DFT results

At the r2SCAN+rVV10 level, AlCa3Sb3 [No. 62] shows a bulk over shear modulus of 1.55, a longitudinal sound speed of 4.39 km/s, a transverse sound speed of 2.58 km/s, a mean sound speed of 2.86 km/s, a Debye temperature of 277 K and a minimum lattice thermal conductivity of 0.56 W/(m K). Measurements on it find a longitudinal speed of sound of 4.17 km/s (polycrystal, 300 K, ultrasonic) and a transverse speed of sound of 2.44 km/s (polycrystal, 300 K, ultrasonic).
At the r2SCAN level, AsSiZr [No. 62] shows an electrons per atom (filled shells, Zr 4d) of 3.1, a band centre from the Fermi level (filled shells, Zr 4d) of -2.49 eV, an electrons per atom (filled shells, Si 3p) of 2.8, an electrons per atom (filled shells, As 4s) of 1.6, a band centre from the Fermi level (filled shells, As 4s) of -11.15 eV and an electrons per atom (filled shells, As 4p) of 3.6.
At the r2SCAN level, Ag9Al2Zn [No. 123] shows a permittivity at 633 nm (ε1) of -15 and a permittivity at 633 nm (ε2) of 11.
According to r2SCAN, Ag2CeO2Se2U [No. 99] has a volume of 19 Å³/atom.
At the r2SCAN level, Mg7Zn3 [C2/m] shows a colour CIELAB (L*) of 94, a colour CIELAB (a*) of 0.00, a colour CIELAB (b*) of 0.00 and a colour CIELAB (C*) of 0.00.
At the r2SCAN level, Fe2MnNPt [No. 123] shows a field gradient Vzz (N) of 0.13 ×10²¹ V/m², a field gradient's asymmetry (N) of 0.00, a quadrupole coupling size (N) of 0.065 MHz and a highest NQR line (N) of 0.049 MHz.
According to r2SCAN+U, FeO12P4 [No. 62] has a nearest neighbours (P–O) of 1.49 Å and a nearest neighbours (Fe–O) of 2.00 Å.
According to r2SCAN, GeN2SiV4 [No. 187] has a plasma frequency of 3.27 eV, a rms Fermi velocity of 3.28 ×10⁵ m/s, a resistivity times mean free path of 16.8 ×10⁻¹⁶ Ω m², a lowest plasma frequency of 2.49 eV, a highest plasma frequency of 3.60 eV and a resistivity times mean free path along best axis of 13.6 ×10⁻¹⁶ Ω m².
At the r2SCAN level, CaGeLi2Se4 [No. 121] shows an electron density of states mass of 0.39 m_e, an effective density of conduction states at 300 K of 6.2e+18 per cm³, a distance to the next conduction band of 2.16 eV, a hole mass of 0.65 m_e, a hole density of states mass of 0.68 m_e and an effective density of valence states at 300 K of 1.4e+19 per cm³.
According to r2SCAN, Cu2Mg3RhY3 [No. 189] has a field gradient Vzz (Y) of -1.20 ×10²¹ V/m², a field gradient's asymmetry (Y) of 0.89, a field gradient Vzz (Mg) of 0.85 ×10²¹ V/m², a field gradient's asymmetry (Mg) of 0.30, a quadrupole coupling size (Mg) of 4.08 MHz and a highest NQR line (Mg) of 1.20 MHz.
According to r2SCAN+U, CsFeO5Rb5Zn [No. 8] has an energy above hull of 0.0 meV/atom and a density of 4.29 g/cm³.
According to r2SCAN+rVV10, H4O4P2Zn [No. 51] has a shear modulus of 13.2 GPa, a Young's modulus of 34.9 GPa, a Poisson ratio of 0.33, a density of 2.63 g/cm³, a hydrostatic bulk modulus of 30.4 GPa and a universal anisotropy index of 4.5.
At the r2SCAN level, HfTi2Rh3 [P4/mmm] shows a states at Fermi level with spin-orbit coupling of 0.73 per eV per atom and a cohesive energy with spin-orbit coupling of 6.00 eV/atom.
According to r2SCAN, B2GeO6Sr [No. 148] has a shear modulus of 62.8 GPa, a Young's modulus of 163 GPa, a Poisson ratio of 0.29, a density of 4.26 g/cm³, a hydrostatic bulk modulus of 122 GPa and a universal anisotropy index of 2.3.
According to r2SCAN+rVV10, NpSe4Cl6 [P-1] has an electron mass (at 20° from c) of 3.4 m_e, an electron mass (at 19° from [111]) of 7.7 m_e and an electron mass (at 4° from [1−10]) of 29 m_e.
At the r2SCAN+U level, AcFeO6Te [No. 163] shows a hole mass (in the ab plane) of 6.6 m_e and a hole mass (along c) of 7.3 m_e.